CaMn2P2 (P-3m1): calculated and measured properties

### Lattice constant c
| source | value | notes |
|---|---|---|
| r2SCAN | 6.808 Å | calculated |
| experiment | 6.847 Å | trigonal CaAl2Si2-type, 293 K, single crystal XRD |
| experiment | 6.848 Å | X-ray diffraction |
| experiment | 6.856 Å | trigonal CaAl2Si2-type, single crystal, 300 K, single-crystal XRD |

### Lattice constant a
| source | value | notes |
|---|---|---|
| r2SCAN | 3.885 Å | calculated |
| experiment | 4.097 Å | trigonal CaAl2Si2-type, 293 K, single crystal XRD |